Calculated properties

Formula & Space group & Case & Method & V/N [Å³/atom] & measured \\
\hline
strontium rhodium phosphide SrRh$_2$P$_2$ & I4/mmm, tetragonal & - & r2SCAN meta-GGA & 18.5 & - \\
lanthanum cobalt silicide LaCoSi & P4/nmm, tetragonal & no spin & GGA-PBE & 20.2 & - \\
strontium cadmium zinc fluoride SrCdZnF$_6$ & Cmcm, orthorhombic & - & r2SCAN meta-GGA & 13.9 & - \\
mercury zinc fluoride HgZn$_2$F$_6$ & P$\bar{3}$1m, trigonal & - & r2SCAN+rVV10 & 13.0 & - \\
Y$_2$O$_2$(CO$_3$) (yttrium oxycarbonate) & C2/c, monoclinic & - & r2SCAN meta-GGA & 12.1 & - \\
LiCaPtBi & F-43m & - & r2SCAN meta-GGA & 20.4 & - \\
CdZn25OS25 & No. 146 & - & r2SCAN meta-GGA & 19.4 & - \\
HgCl$_2$ (mercury(II) chloride) & P$\bar{3}$m1, trigonal & - & rev-vdW-DF2 & 25.8 & HgCl2 (Pnma): volume 27.37 Å³/atom (diffraction) \\